Within CAM-B3LYP, β-Ca3N2 is found to have a calculated direct gap E_g,dir of 4.729 eV. In experiments on Ca3N2 (α, anti-bixbyite, Ia-3), the band gap is 1.55 eV.
Within hybrid DFT (HSE06), WTiSiGe3 [Cm, #8] is found to have a density of states within about 0.2 eV of the Fermi energy of 0.261 states/eV per atom.
Within DFT (r2SCAN), CdTa2O6 [C2/m, #12] is found to have a volume per atom of 13.3 Å³ per atom.
Within PET-OMat-S (machine-learned potential), LuCuSi [P63mc, #186] ((0001) in-plane biaxial strain of +2%) is found to have a lowest zone-centre optic mode frequency (negative when imaginary) of 96.92 cm^-1.
Within DFT (PBEsol), BaTiF6 [Fm-3m] (remark: doubtful) is found to have a conduction-band effective mass of 4.80 m0.
Within rev-vdW-DF2, In4AsP2Te [Cmmm] is found to have a density of states within about 0.2 eV of the Fermi energy of 0.445 states/eV per atom.
Within vdW-DF-C09, ScSe [P63/mmc, #194] is found to have a volume per atom of 20.1 Å³ per atom. Experimentally, ScSe (Fm-3m) has a volume of 20.09 Å³/atom (diffraction).
Within DFT (PBEsol), alpha-GeTe (remark: without LO-TO splitting) is found to have a top zone-centre optical mode of 124 cm^-1. When it is measured, the highest zone-centre phonon is 122 cm⁻¹ (rhombohedral, A1 mode, Raman).